| formula | symmetry | system | observed | theory | remark | result |
|---|---|---|---|---|---|---|
| Co4InSe8 | I-4m2 | - | - | DFT-HSE06 | - | near-Fermi-level density of states (DOS, window half-width ≈ 0.4 eV) 0.330 states/eV per atom |
| ilmenite CdSnO3 | R-3 | Au substituting for Sn, 1 in 8 | - | DFT-r2SCAN | - | total spin magnetic moment of the cell 1 μB; maximum local spin moment 0.356 μB |
| Li3Ba2NbN4 | C2/c | neutral Nb vacancy, 60-atom cell | - | r2SCAN+D3(BJ) | doubtful: a label or description may not fit the structure that was computed | total spin magnetic moment of the cell 5 μB; maximum local spin moment 0.933 μB |
| TaAs2 | I4/mmm | (100) surface, 10.2 Å film | - | MS1 | - | theoretical band gap 0.00 eV |
| VW2CN2 | P-6m2 | - | - | r2SCAN+SOC | - | near-Fermi-level density of states (DOS, window half-width ≈ 0.4 eV) 0.336 states/eV per atom |
| La3Te4 | I-43d | - | - | DFT-r2SCAN | - | near-Fermi-level density of states (DOS, window half-width ≈ 0.4 eV) 0.801 states/eV per atom |
| MgLa3Al2 | P4/mmm | - | - | rev-vdW-DF2 | - | near-Fermi-level density of states (DOS, window half-width ≈ 0.2 eV) 0.827 states/eV per atom |
| Pt2CoNi4Al7 | Pm | - | - | DFT-PBEsol | - | net spin moment 0.03 μB per atom |
| Ir2PdSi2(1 0 0) surface | P4/mbm | 10.5 Å thin film | - | DFT-HSE06 | - | near-Fermi-level density of states (DOS, window half-width ≈ 0.2 eV) 0.328 states/eV per atom |
| Rh3Bi2S2 | I2_13 | - | - | DFT-r2SCAN | - | lattice constant a 8.262 angstrom |
| Y4ScAs5 | I4/m | point defect Ti(Sc), 1 in every 4 substituted | - | DFT-PBEsol | - | substitution energy 1.38 eV |
| LaRuGe3 | I4mm | neutral Ge vacancy (5-fold site), 25-atom cell | - | DFT-HSE06 | - | near-Fermi-level density of states (DOS, window half-width ≈ 0.4 eV) 0.369 states/eV per atom |
| Ta5Rh | Cmmm | - | - | DFT-r2SCAN | - | near-Fermi-level density of states (DOS, window half-width ≈ 0.2 eV) 0.675 states/eV per atom |
| Sc6NiZn5(0 1 0) surface | Cmmm | 6.9 Å thin film | - | HISS | - | theoretical band gap 0.00 eV |
| BiAlO3 | P4mm | point defect Ti(Al), 1 in every 8 substituted | - | DFT-r2SCAN | - | lattice constant a 3.650 angstrom; lattice constant c 4.518 angstrom; ⟨d⟩ from the doped site to its 5 NNs 1.956 angstrom; volume change per atom 1.925 % |
| Fe8N | I4/mmm | (101) surface, 12.4 Å film | - | DFT-PBEsol | - | surface energy γ 2.78 J/m² |
| Y8Sn5Bi | I-4 | neutral point defect V(Y) (site 1 of 2), 28-site supercell, all Δμ = 0 relative to the elemental phases | - | DFT (LDA) | doubtful: it includes the strain energy of another functional's geometry | formation enthalpy 2.55 eV |
| LiBaGaP2 | C2/m | - | - | DFT-r2SCAN | - | m_e* 0.36 m_0 |
| Cd2HgTe3 | Cc | point defect Pb(Hg), 1 in every 6 substituted | - | TM | - | theoretical largest gap near E_F 0.408 eV; theoretical E_LUMO − E_HOMO 0.408 eV |
| chalcopyrite ZnSiAs2 | - | - | formation enthalpy -92.9 kJ/mol | SevenNet-l3i5 (machine-learned potential) | - | heat of formation -0.20 eV/atom |
| Ta5Fe | P4/mmm | (110) surface, 6.7 Å film | - | DFT-PBEsol | - | surface energy γ 2.76 J/m² |
| Y3Pd8Cu | Cm | - | - | MS-PBEl | - | near-Fermi-level density of states (DOS, window half-width ≈ 0.4 eV) 0.534 states/eV per atom |
| CaIrAl4Si2 | P4/mmm | point defect Ni(Si), 1 in every 8 substituted | - | DFT (LDA) | - | substitution energy -0.67 eV |
| LaRuGeSi2 | I4mm | Sr substituting for La, 1 in 9 | - | DFT-r2SCAN | - | near-Fermi-level density of states (DOS, window half-width ≈ 0.4 eV) 0.364 states/eV per atom |
| Ga4Se3S | Pmn2_1 | neutral point defect V(S), 32-site supercell, all Δμ = 0 relative to the elemental phases | - | r2SCAN+rVV10 | - | formation enthalpy 3.53 eV |
| rocksalt PbSe | - | point defect Pd(Pb), 1 in every 16 substituted | - | DFT-r2SCAN | - | lattice constant a 6.117 angstrom; ⟨d⟩ from the doped site to its 6 NNs 2.866 angstrom; volume change per atom -3.145 % |
| CaSnO3(1 1 0) surface | Cmcm | 6.0 Å thin film | - | optB86b-vdW | - | electron affinity χ 3.52 eV |
| Cs4SSe | R-3m | point defect Te(S), 1 in every 4 substituted | - | HISS | - | theoretical largest gap near E_F 2.925 eV; theoretical E_LUMO − E_HOMO 2.925 eV |
| chalcopyrite AgInS2 | - | - | volume 24.16 Å³/atom (diffraction) | DFT (LDA) | - | V/N 23.0 Å3/atom |
| Cu3Ge | P63/mmc | neutral Cu-on-Ge antisite, 24-atom cell, Cu-rich | - | DFT-PBEsol | - | formation enthalpy -0.03 eV |
| BiSb3S2Te4 | Pm | atomically thin sheet, number of layers: 2 | - | HSE06+D3 | - | average nearest-neighbor distance 2.778 angstrom; thickness between the outermost atoms 17.56 angstrom; mean layer spacing 10.18 angstrom |
| Ti2Fe3Pt4(0 0 1) surface | C2/m | 7.7 Å thin film | - | HISS | - | theoretical band gap 0.00 eV |